HISS run on Cu2 Mn1 Se4 Zr1 (Fmm2, orthorhombic) finished: magnetic moment = 0.00 μB/atom
SCAN run on FeIr3 (P63/mmc) (remark: not the ground state) finished: magnetic moment = 0.79 μB/atom
r2SCAN+rVV10 run on Mn3 Pb1 (P63/mmc, hexagonal) finished: magnetic moment = 2.95 μB/atom
r2SCAN+rVV10 run on MnGe (P6/mmm), on the lattice of MnSn finished: magnetic moment = 1.74 μB/atom [measured: unstrained MnGe (cubic B20 (FeSi type), P213): saturation moment per atom = 1 μB (ceramic, high-field magnetisation)]